First-principles data

| Compound | Space group | System | Theory | Remark | Result | lab value |
|---|---|---|---|---|---|---|
| ottemannite Sn2S3 | Pnma, #62 | - | PBEsol, with HSE06's band energies | - | acoustic-phonon contribution to the hole resistivity, to the nearest 5% 5 %; hole transport lifetime τ_tr 12 fs; hole mobility along the highest-mobility axis (full matrix elements) 36 cm²/(V s); magnitude of the Seebeck coefficient at a hole concentration of 10¹⁸ cm⁻³ in that model 490 μV K⁻¹; hole density-of-states effective mass (HSE06 bands) 1.50 m_e; hole mobility weighted by the density-of-states effective mass to the power 3/2 42 cm²/(V s) | - |
| Ba2ScSbO6 | Fm-3m | - | Boltzmann equation in r2SCAN+U | - | proportion of κ_lat due to intermode phonon tunnelling at 300 K (Boltzmann transport, r²SCAN+U) 3.31 %; ratio of κ_ph along the most conductive direction to that along the least conductive (300 K, Boltzmann equation, r²SCAN+U) 1.00; smallest principal value of the lattice thermal conductivity tensor at 300 K from the Boltzmann transport equation with r²SCAN+U 8.98 W/mK; average phonon linewidth-to-frequency ratio at 300 K from the Boltzmann transport equation with r2SCAN+U 1.45 %; mean phonon thermal conductivity κ_ph at 300 K calculated using r2SCAN with a Hubbard U correction 9.00 W/mK | - |
| KLi2As | Pmmn, #59 | - | DD-RSH-CAM with spin-orbit coupling | - | calculated E_gap 1.85 eV | - |
| SbTe2Se6 | P-31m, #162 | - | r2SCAN+rVV10 | - | middle principal plasma frequency normalised by the highest 1; integrated solar absorptance A_sol of an optically flat surface 50 %; T_vis (daylight, 10 nm thick film) 15 %; plasmonic FOM (−Re ε/Im ε) at 633 nm 0.00; R at 633 nm 51 %; reflectivity difference ΔR between polarisations at λ = 633 nm 2 points | - |
| Ba2FeO4 | P21/c, #14 | - | DFT (r2SCAN) | - | V/N 16.9 Å³/atom | - |
| stannite CuZn2GaS4 | - | - | hybrid DFT (HSE06) | - | V/N 19.5 Å³/atom | volume = 19.03 Å³/atom (299 K, diffraction) |
| Cd2BeTe3 | Cc | - | r2SCAN+rVV10 | - | net spin moment 0.00 μB per atom | - |
| Li9NS3 | Pm-3m, #221 | - | BSE on r2SCAN | - | X-ray linear dichroism (XLD) at the sulfur K edge 0.00 Mb; E_CBM − E_peak for the first S K-edge XANES peak (BSE) -1.9 eV | - |
| Ba5Ga6O14 | P21/c, #14 | temperature: 300 | DFT (r2SCAN) | - | c-axis phonon thermal conductivity κ_ph at T = 300 K (Boltzmann transport equation, r²SCAN meta-GGA) 1.13 W/mK | - |
| CsCuO | Cmcm | - | DFT (r2SCAN) | - | ΔH_f -1.08 eV/atom | - |
| ZnInGeAs3 | Cm, #8 | (20-1) facet | DFT (r2SCAN) | - | γ_surf 0.67 J/m² | - |
| BaGd2O4 | Pnma | - | DFT (r2SCAN) | - | calculated E_gap 3.64 eV | - |
| TlAlSiO4 | Pnma | - | DFT (r2SCAN) | - | ρ_calc 5.10 g/cm^3; E_compound − E_competing phases -35 meV atom⁻¹; cohesive energy 5.81 eV/atom | - |
| Zr3Co8Ga | R3m | (01-12) surface | DFT (r2SCAN) | - | γ_surf 2.29 J/m² | - |
| pyrochlore Y2Mn2O7 | - | temperature: 300, mass of: Y, mass: 22.2 | Boltzmann equation in r2SCAN+U, with Y's mass set to 22.2 | without scattering by spins | b-axis κ_L at 300 K (r2SCAN+U, phonon BTE, one element's mass altered) 9.27 W/mK; phonon thermal conductivity in the c direction at 300 K from the BTE with r2SCAN+U force constants and an artificial mass for one element 9.27 W/mK | - |
| BaS3 | P-421m, #113 | - | r2SCAN+rVV10 | - | ΔH_f -1.32 eV/atom | - |
| In2Te3 | Cc, #9 | - | r2SCAN+rVV10 | - | net spin moment 0.00 μB per atom | - |
| ScAl3N4 | Cm, #8 | - | PBEsol, with the gap widened to HSE06's | - | high-frequency dielectric constant with the band gap corrected to the HSE06 value 4.6; static dielectric constant with the band gap corrected to the HSE06 value 9.4 | - |
| Li2FeScSi4O12 | C2, #5 | - | r2SCAN+U | - | lowest optical phonon frequency at Γ 86 cm⁻¹ | - |
| Ca5Al2As6 | Pbam, #55 | (110) facet, alt. termination | r2SCAN+rVV10 | may be polar | γ_surf 0.94 J/m² | - |
| Ag2SiS3 | P21/c, #14 | - | r2SCAN+rVV10 with independent particles and HSE06's gap, where absorption reaches 1 per μm | by direct transitions alone, 0.40 eV above the indirect gap | optical absorption edge taken at α = 1 μm⁻¹ 2.92 eV | - |
| CuGeAsS | Pca21, #29 | - | hybrid DFT (HSE06) | - | V/N 20.4 Å³/atom | - |
| Mg2NiTa2O8 | C2/m | - | DFT (r2SCAN) | the magnetic order is undecided | largest site-resolved magnetic moment 1.60 μB; magnetization 0.16 T; energy of the lowest non-ferromagnetic order relative to the ferromagnetic state 0.0 meV per magnetic atom | - |
| Cu2ZnSiSe2S2 | C2, #5 | - | r2SCAN+rVV10 | - | lowest optical phonon frequency at Γ 71 cm⁻¹; highest zone-centre vibrational frequency including the LO shift 508 cm⁻¹; maximum principal static relative permittivity 10.0 | - |